At the DFT-PBEsol level, Br2 Cs1 Cu1 (P4/nmm) shows a volume per atom of 30.3 Å³ per atom. According to DFT-PBEsol, Al1 Pt8 (I4/mmm) has a volume per atom of 14.9 Å³ per atom. According to SevenNet-0 (machine-learned potential), Ag2FeGeSe4 (Pmn21) (remark: not the ground state) has a volume per atom of 25.3 Å³ per atom. At the DFT-r2SCAN level, Cr5 Ni3 (Cmmm) shows a volume per atom of 10.9 Å³ per atom. According to MS1, Hf4RuAlC2 (P-6m2) has a volume per atom of 15.7 Å³ per atom. According to DFT-r2SCAN, Al1 Co2 Ga2 (P-3m1) has a volume per atom of 13.3 Å³ per atom. According to EAM (force field), Co1 Cu2 Pd4 Pt2 (Imm2) has a volume per atom of 13.6 Å³ per atom. At the MACE-MPA-0 (machine-learned potential) level, Ca2 Cu2 Zn1 (Immm) shows a volume per atom of 21.1 Å³ per atom. According to EAM (force field), Ag1 Al3 Ni2 (P3m1) (remark: doubtful: it relaxed to a cell whose proportions differ from the given one's by over 8%) has a volume per atom of 15.0 Å³ per atom. At the PET-OMAD-S (machine-learned potential) level, Ga2 In2 S1 Te3 (Cmmm) shows a volume per atom of 27.2 Å³ per atom. At the PET-OMAD-S (machine-learned potential) level, As2 In7 P5 (I-4m2) (biaxially strained by +1.5% in the (100) plane) shows a volume per atom of 26.7 Å³ per atom. At the DFT-PBEsol level, iron monosilicide (P21/c) shows a volume per atom of 10.7 Å³ per atom. At the PET-OMat-S (machine-learned potential) level, Ir8 Ni3 (C2/m) (uniaxially strained by +0.75% along [001]) shows a volume per atom of 13.6 Å³ per atom. According to PET-OMat-S (machine-learned potential), Mn8 Nb3 Zn1 (P3m1) has a volume per atom of 12.9 Å³ per atom. According to MACE-MPA-0 (machine-learned potential), Co1 Ge1 Ru1 Zr1 (P-43m) has a volume per atom of 14.7 Å³ per atom. According to WC, SnHg3Se2Te2 (Cmm2) (remark: doubtful: it relaxed to a cell whose proportions differ from the given one's by over 8%) has a volume per atom of 31.1 Å³ per atom. According to DFT-r2SCAN, Al3 As4 Ga5 N4 (R3m) has a volume per atom of 16.5 Å³ per atom. At the PET-OMat-S (machine-learned potential) level, Mg4 Sr1 Y3 (P4/mmm) shows a volume per atom of 29.3 Å³ per atom. At the DFT-r2SCAN level, Ga8As3Sb5 (R3m) shows a volume per atom of 26.6 Å³ per atom. According to PET-OMat-S (machine-learned potential), La3 Nb1 O7 (Pnma) (biaxially strained by -1.2% in the (100) plane) has a volume per atom of 15.3 Å³ per atom. In the lab, unstrained La3 Nb1 O7 (Pnma) shows a volume of 14.94 Å³/atom (diffraction). According to rev-vdW-DF2, tantalum(IV) selenide (R-3m) (uniaxially strained by +1.6% along [1-100]) has a volume per atom of 22.5 Å³ per atom. In experiments on unstrained TaSe2 (P63/mmc), the volume is 21.67 Å³/atom (diffraction). At the DFT-r2SCAN level, C4 Hf4 Nb1 (I4/m) (biaxially strained by -2% in the (001) plane) shows a volume per atom of 13.2 Å³ per atom. At the DFT-PBEsol level, Cd3 Hg2 S5 (Imm2) (biaxially strained by +1.5% in the (001) plane) shows a volume per atom of 25.3 Å³ per atom. According to rVV10, nickel dichloride (P21/c) (remark: doubtful: it relaxed to a cell whose proportions differ from the given one's by over 8%) has a volume per atom of 20.6 Å³ per atom. When NiCl2 (R-3m) is measured, the volume is 20.31 Å³/atom (diffraction). At the DFT-PBEsol level, Cr1 Ir2 Rh1 (P4/mmm) shows a volume per atom of 13.3 Å³ per atom. According to DFT-r2SCAN, Li1 Rb1 Te2 Zn1 (I-4m2) has a volume per atom of 29.8 Å³ per atom. According to AM05, Cu1 Mg1 S1 Te1 (P4/mmm) has a volume per atom of 19.8 Å³ per atom. At the DFT-PBEsol level, In1 O2 Tl1 (Ima2) shows a volume per atom of 18.2 Å³ per atom. At the DFT-PBEsol level, Fe1 Ir2 Mo1 (P4/mmm) (uniaxially strained by +1.2% along [001]) shows a volume per atom of 13.4 Å³ per atom. At the rev-vdW-DF2 level, PbCdSe2 (Amm2) shows a volume per atom of 26.6 Å³ per atom. At the DFT-r2SCAN level, As2 Ba3 Cr2 O5 Sc2 (I4/mmm) (biaxially strained by -2% in the (100) plane) shows a volume per atom of 17.6 Å³ per atom. According to DFT-r2SCAN, Mg3 Ni2 Y1 (P6/mmm) has a volume per atom of 18.5 Å³ per atom.